formula & symmetry & case & functional & remark & result & experiment \\
\hline
ilmenite SnZnO₃(0001) & - & film thickness 9.5 Å & rigid-ion Morse (force field) & - & γ_surf 0.88 J/m2 & - \\
GaInPAs & Pmm2 & - & HSE06@PBE & - & computed maximum gap around the Fermi energy 0.957 eV; computed ε(lowest unoccupied) − ε(highest occupied) 0.957 eV & - \\
Sb₄S₃Te₃(010) & C2/m & film thickness 6.1 Å & PW91 & doubtful: the gap is so narrow that the bands may be crossed or inverted & computed lowest direct band-gap energy E_dir 0.163 eV & - \\
W₄Ge₃Si₅ & Amm2 & substitutional aluminum on the germanium site (AlGe) (site 2 of 3), substituted fraction x = 1/6 & PET-OMat-S (machine-learned potential) & - & energy of substitution -0.57 eV & - \\
VHfS₄ & C2/m & - & DFT-r2SCAN & doubtful: it includes the strain energy of another functional's geometry & ΔE_f -1.35 eV per atom & - \\
Al₂CuAg(112̄0) & R3m & film thickness 4.3 Å & EAM (force field) & - & γ_surf 1.29 J/m2 & - \\
WNbS₄ & P6̄m2 & substitutional tantalum on the niobium site (TaNb), substituted fraction x = 1/4 & r2SCAN+rVV10 & - & D(E) averaged from about 0.4 eV below to about 0.4 eV above E_F 0.337 states/eV per atom & - \\
breithauptite (NiSb) & - & substitutional iron on the nickel site (FeNi), doped with 25% iron & LAK & - & D(E) averaged from about 0.4 eV below to about 0.4 eV above E_F 0.629 states/eV per atom & - \\
AlGaInP₃(010) & Imm2 & film thickness 4.0 Å & HSE06@PBE & - & computed band gap 2.46 eV & - \\
HfSrO₃ & P4/mbm & - & optB88-vdW & doubtful: it includes the strain energy of another functional's geometry & ΔE_f -3.74 eV per atom & HfSrO3 (Pnma): formation enthalpy = -1784 kJ/mol, or -3.697 eV/atom (298 K, Kubaschewski's thermochemical tables) \\
Ti₂ZrHfO₈ & Imm2 & substitutional vanadium on the titanium site (site 2 of 2), substituted fraction x = 1/6 & DFT-PBEsol & - & highest spin moment of any atom 0.892 μ_B & - \\
SnSi₃Ge₄ & Pmm2 & neutral tin antisite on the germanium site (SnGe) (next to 2 Si and 2 Sn), vs. pure elements, 32 atoms/cell & r2SCAN+rVV10 & doubtful: it includes the strain energy of another functional's geometry & defect formation energy 0.46 eV & - \\
Fe₂CsSiAs & I4mm & - & MACE-MPA-0 (machine-learned potential) & - & V/N 22.5 Å3/atom & - \\
Ga₃AlN₄ & Cm & - & SevenNet-0 (machine-learned potential) & - & V/N 11.4 Å3/atom & - \\
AlMg & R3̄m & - & DFT-PBEsol & - & elastic tensor component C33 97.66 GPa; elastic tensor component C44 24.60 GPa; ν (Hill average) 0.308; polycrystalline longitudinal sound velocity 6.286 km s⁻¹; transverse elastic wave velocity in the polycrystal 3.309 km s⁻¹; Debye temperature (elastic) 412.0 K & - \\
hexagonal CuS & - & neutral vacant sulfur site (VS) (5-fold site), S-rich case, periodic cell with 36 atoms & DFT-PBEsol & - & defect formation energy 2.75 eV & - \\
As₂S₃ & P1̄ & nanosheet, 2-layer-thick film & r2SCAN+D3(BJ) & - & IP 5.77 eV & - \\
Mg2SnSiN4 & I-4 & (100) surface, 11.8 Å film & DFT-HSE06 & - & IP 5.74 eV & - \\
CdSiN₂ & R3m & substitutional sulfur on the nitrogen site (SN) (4-fold site), substituted fraction x = 1/14 & MACE-MPA-0 (machine-learned potential) & - & energy of substitution 0.61 eV & - \\
Cd₄S₂SeTe & Pm & neutral cadmium antisite on the tellurium site (CdTe), vs. pure elements, 32 atoms/cell & SCAN & doubtful: it includes the strain energy of another functional's geometry & defect formation energy 2.55 eV & - \\
RuTiO₄(010) & Cmmm & film thickness 10.0 Å & DFT-PBE & - & mean distance to the closest neighbouring atom 1.924 Å; separation of the film's two opposite outermost atomic planes 9.216 Å; shortest interatomic distance 1.824 Å & - \\
α-GeSe & Pnma & nanosheet, 2-layer-thick film & rev-vdW-DF2 & - & electron affinity (EA) 3.73 eV & GeSe (Pnma): electron affinity = 4.27 eV (ionisation energy less the band gap) \\
TiZrO₄ & Pmc2₁ & - & r2SCAN0 & - & computed band gap 5.47 eV & TiZrO4 (alloy, Pbcn): band gap = 3.65 eV (diffuse reflectance at room temperature) \\
Zr₃Se₄Te₂ & P3m1 & neutral fluorine interstitial defect (Fᵢ), 36 atoms per supercell & DFT-r2SCAN & - & D(E) averaged from about 0.4 eV below to about 0.4 eV above E_F 0.155 states/eV per atom & - \\
SnSi₃C₂Ge₂ & R3m & - & rSCAN & - & D(E) averaged from about 0.4 eV below to about 0.4 eV above E_F 0.112 states/eV per atom & - \\
SiC3 & R3m & neutral C vacancy (next to 4 C), under -0.75% of biaxial strain in the (0001) plane ({111} on the underlying cubic axes), 28-atom cell, Si-rich & PBE+D3 & doubtful: it includes the strain energy of another functional's geometry & defect formation energy 4.86 eV & - \\
BiSnSbTe₄ & C2/m & nanosheet, 2-layer-thick film & DFT-r2SCAN & - & orientationally averaged effective hole mass (harmonic average) 0.287 m_e & - \\
Al₂AsSb & P4̄m2 & - & HSE06@PBE & - & computed maximum gap around the Fermi energy 1.295 eV; computed ε(lowest unoccupied) − ε(highest occupied) 1.295 eV & - \\
VTa₃O₁₀ & Pm & substitutional nitrogen on the oxygen site (N_O) (site 10 of 10), doped with 10% nitrogen & DFT-r2SCAN & - & total spin moment per cell 1 μ_B; highest spin moment of any atom 0.700 μ_B & - \\
SnGePI & - & nanosheet & DFT-PBEsol & - & lattice constant a 3.923 Å; lattice parameter b 4.485 Å; mean distance to the closest neighbouring atom 2.627 Å; thickness between the outermost atoms 9.322 Å; mean I–neighbor distance (2 nearest neighbors) 3.038 Å & - \\
CdO & Fm3̄m & - & DFT-PBEsol & - & V/N 12.9 Å3/atom & volume = 12.95 Å³/atom (diffraction) \\
L11 CuNi(112̄0) & - & film thickness 7.4 Å & DFT (LDA) & - & work function Φ 4.89 eV & - \\